We ran r2SCAN+D4 on trigonal MoYBr6 (P321) and found that its V/N is 30.1 Å3/atom.
We ran a test of r2SCAN+U's magnetic order (no splitting calculated) on FeCr2O4 (Cmcm) and found that its average altermagnetic splitting ⟨ΔE⟩ from HSE06 is 0.000 eV.
When Y2MnH6 (Fm-3m) is calculated with DFT (r2SCAN), the mass density is 4.77 g/cm³, the formation energy with respect to competing phases is 78 meV per atom, the cohesive energy is 3.39 eV atom⁻¹ and the total density of states (TDOS) at EF is 0.24 per eV per atom.
We ran hybrid DFT (HSE06) on Li2AgCuF6 (R-3) and found that its ΔHf is -2.09 eV atom⁻¹.
We ran DFT (r2SCAN) on orthorhombic Cu7O8 (Fmmm) (remark: the magnetic order is undecided) and found that its largest atomic magnetic moment is 0.39 Bohr magnetons, its μ0M is 0.05 T and its unsigned degree of spin polarisation at EF is 11 %.
We ran DFT (r2SCAN) on FeCu (P4/mmm) and found that its magnetization M is 1.45 μB per atom. Experimentally, FeCu (alloy, Fm-3m) has a saturation moment per atom of 1.162 μB (0 K, saturation magnetization).
When Ac2NiTcO6 (P4/mbm) is calculated with r2SCAN+U, the mass density is 9.11 g/cm³ and the formation energy with respect to competing phases is -29 meV per atom.
When tetragonal lanthanum oxyfluoride is calculated with hybrid DFT (HSE06), the calculated smallest valence-to-conduction band separation at the same k-point is 6.65 eV, the mass density is 5.99 g/cm³ and the formation energy with respect to competing phases is 91 meV per atom. Experimentally, LaOF (phase not stated) has a density of 6.02 g/cm³.